DFT results

Within optB88-vdW, WSeTe [Pm] (+2% biaxial strain in the (001) plane) is found to have a volume per atom of 25.1 Å3/atom. Within PBEsol, K10N3I [P-6m2] (+3.6% uniaxial strain along [0001]) is found to have a volume per atom of 37.0 Å3/atom. Within PBEsol, α-cesium tin bromide is found to have a volume per atom of 38.7 Å3/atom. ordered Ga0.25Al0.75S [I-42m] was studied in MACE-MPA-0 (machine-learned potential), where its volume per atom equals 21.8 Å3/atom. MgZnSnGeO6 [R3] (at 2 GPa) was studied in MACE-MPA-0+D3(BJ) (machine-learned potential), where its volume per atom equals 10.7 Å3/atom. Within PBEsol, CoZn5O6 [P3m1] (-1% biaxial strain in the (0001) plane) is found to have a volume per atom of 11.6 Å3/atom. CuPTe2 [P-4m2] was studied in PBEsol, where its volume per atom equals 24.7 Å3/atom. Within rev-vdW-DF2, GeTe [P63/mmc] is found to have a volume per atom of 27.4 Å3/atom. Experiment gives GeTe (Fm-3m) a volume of 27.16 Å³/atom (diffraction). CdZnSn2O6 [R3] (-0.5% uniaxial strain along [11-20]) was studied in PET-OMAD-S (machine-learned potential), where its volume per atom equals 12.1 Å3/atom. Within BLYP, Ti2W5 [Fmmm] (+2% uniaxial strain along [100]) is found to have a volume per atom of 16.9 Å3/atom. Mg2TlGa [F-43m] was studied in PET-OMat-S (machine-learned potential), where its volume per atom equals 23.0 Å3/atom. CdZn2Te3 [C2221] (+2.25% biaxial strain in the (100) plane) was studied in PET-OMAD-S+D3(BJ) (machine-learned potential), where its volume per atom equals 29.3 Å3/atom. Within r2SCAN, cupric oxide [P63mc] is found to have a volume per atom of 11.1 Å3/atom. As measured, CuO (C2/c) has a volume of 10.13 Å³/atom (diffraction). Within PET-OMat-S+D3(BJ) (machine-learned potential), W2MoS4Se2 [P3m1] (+1% uniaxial strain along [0001]) is found to have a volume per atom of 18.5 Å3/atom. Ge5C3 [P-43m] was studied in BLYP, where its volume per atom equals 15.9 Å3/atom. Within PW91, B2 TiAu is found to have a volume per atom of 17.6 Å3/atom. When it is measured, the volume is 17.23 Å³/atom (diffraction).